VO2(M1) (P21/c): theory against experiment

### Highest zone-center phonon (calculated without LO-TO splitting)
| source | value | notes |
|---|---|---|
| experiment | 710 cm⁻¹ | low-temperature phase, infrared-active, E perpendicular to a_m, infrared spectroscopy |
| r²SCAN+U | 820 cm⁻¹ | calculated |
| PBEsol+U | 801 cm⁻¹ | calculated |

### Volume
| source | value | notes |
|---|---|---|
| experiment | 9.84 Å³/atom | diffraction |
| experiment | 9.79 Å³/atom | diffraction |
| r²SCAN+U+rVV10 | 9.81 Å³/atom | calculated |
| DFT (r2SCAN) | 9.73 Å³/atom | calculated |
| r²SCAN+rVV10 | 9.65 Å³/atom | calculated |
| r²SCANh | 9.79 Å³/atom | calculated |
| hybrid DFT (HSE06) | 9.87 Å³/atom | calculated |
| DFT (PBE) | 9.95 Å³/atom | calculated |
| r²SCAN+U | 9.88 Å³/atom | calculated |

### Curie-Weiss temperature
| source | value | notes |
|---|---|---|
| experiment | -720 K | - |
| r²SCAN+U+rVV10 fit to orders | 107 K | calculated |
| r²SCAN+U fit to orders | 295 K | calculated |
| r²SCAN+U | 109 K | calculated |

### Bulk modulus
| source | value | notes |
|---|---|---|
| experiment | 213 GPa | monoclinic M1, 300 K, high-pressure powder XRD |
| experiment | 194 GPa | monoclinic M1, single crystal, 300 K, single-crystal XRD equation of state |
| r²SCAN+U+rVV10 | 224 GPa | calculated |
| r²SCAN+U | 197 GPa | calculated |

### Cohesive energy
| source | value | notes |
|---|---|---|
| experiment | 5.96 eV per atom | heats of formation |
| experiment | 5.9241 eV per atom | monoclinic, 0 K |
| DFT (r2SCAN) | 6.07 eV/atom | calculated |
| DFT (PBE) | 6.22 eV/atom | calculated |
| r²SCAN+rVV10 | 6.22 eV/atom | calculated |

### Electronic dielectric constant
| source | value | notes |
|---|---|---|
| experiment | 12 | 295 K, infrared micro-transmission |
| experiment | 9.7 | - |
| r²SCAN+U shifted to the HSE06 gap | 7.32 | calculated |
| PBEsol+U | 11.05 | calculated |
| PBEsol+U, on the structure from r²SCAN+U | 10.53 | calculated |